Calculated properties

Within PBEsol, ZrTi2Ta6 in C2/m is found to have a V/N of 18 Å³/atom.

Within HSE06, tetragonal MgAg2SiO4 in #82 (in the unit cell of Ag2CdSiO4) is found to have a calculated Eg^dir of 2.829 eV.

orthorhombic ordered Al0.6In0.4N in #71 (in the unit cell of Sc3In2N5) was studied in r2SCAN, where its lowest optical-branch frequency at the BZ center (negative for an imaginary mode) equals -278.7 cm⁻¹.

Within PBEsol, tetragonal Co2Ru3 in #139 (+2.4% strain applied along the [001] axis) is found to have a V/N of 12 Å³/atom.

Within SevenNet-l3i5 (machine-learned potential), trigonal ordered Hg0.375Mg0.625S0.875Se0.125 in #156 ((0001) in-plane biaxial strain of -1%) is found to have a strain energy Es of 1.391 meV/atom and an average in-plane stress (tensile positive) of -0.896 GPa.

Ge4SSe2Te in I-42m was studied in LAK, where its average DOS within approximately ±0.2 eV of the Fermi level equals 0.402 states/eV per atom.

Within MVS, cubic Ni7Co in #225 ((001) in-plane biaxial strain of -0.5%) is found to have an average DOS within approximately ±0.2 eV of the Fermi level of 1.389 states/eV per atom, a spin polarization near the Fermi level of -83.81 % and a highest spin moment of any atom of 1.945 μ_B.

Within r2SCAN, tetragonal Ga2Ir2Fe2VZr in #115 is found to have a magnetic moment of 0.2 Bohr magnetons per atom.

Within LDA, monoclinic C12Br8N4S2 in #12 is found to have an average DOS within approximately ±0.4 eV of the Fermi level of 0.260 states/eV per atom.

Zr4B2SbS in P-6m2 was studied in PBEsol, where its ΔHf equals -1.0 eV atom⁻¹.

Within HISS, Pd3TaTeSe7 in Pm is found to have an average DOS within approximately ±0.4 eV of the Fermi level of 0.299 states/eV per atom.

tetragonal Cd2Mn in #123 was studied in PBEsol (remark: not the ground state), where its calculated E_gap equals 0.0 eV.

Within TM, Ga2AlB2P5 in R3m (+2% uniaxial strain along [0001]) is found to have a calculated Eg^dir of 1.006 eV.

tetragonal Al2CaSb in #123 was studied in r2SCAN, where its V/N equals 23 Å³/atom.

Au3Cu7 in C2/m was studied in PBEsol, where its ΔHf equals 0.0 eV atom⁻¹.

Within r2SCAN+SOC, Hf3MoC4 in I4/mmm is found to have an average DOS within approximately ±0.2 eV of the Fermi level of 0.331 states/eV per atom.

cubic ordered Cs0.75Na0.25NbO3 in #229 was studied in r2SCAN, where its ΔHf equals -2.6 eV atom⁻¹.

tetragonal Au5Ba2Sb2As in #115 was studied in MACE-MPA-0 (machine-learned potential), where its ΔHf equals -0.5 eV atom⁻¹.

tetragonal Ga3HgIr4 in #123 was studied in HSE06 (remark: doubtful: it includes the strain energy of another functional's geometry), where its ΔHf equals -0.3 eV atom⁻¹.

Within r2SCAN, tetragonal SnHg2S2Te in #139 (at a pressure of 3 GPa) is found to have a relative volume variation of -5.015 %.

Within PET-OMat-S (machine-learned potential), baddeleyite-type TiO2 (+1% strain applied along the [010] axis) is found to have a V/N of 10 Å³/atom. When unstrained TiO2 (P21/c) is measured, the volume is 8.68 Å³/atom (diffraction).

Within HSE06, MnRhCoSi in F-43m (-3% biaxial strain in the (001) plane, other dimensions held) is found to have a calculated E_gap of 0.0 eV.

Within rVV10, cubic IrFe4Ti in #216 (+2.4% strain applied along the [001] axis) is found to have a magnetic moment of 1.2 Bohr magnetons per atom.

Pb4CdSe5 in Immm was studied in r2SCAN, where its calculated Eg^dir equals 0.983 eV.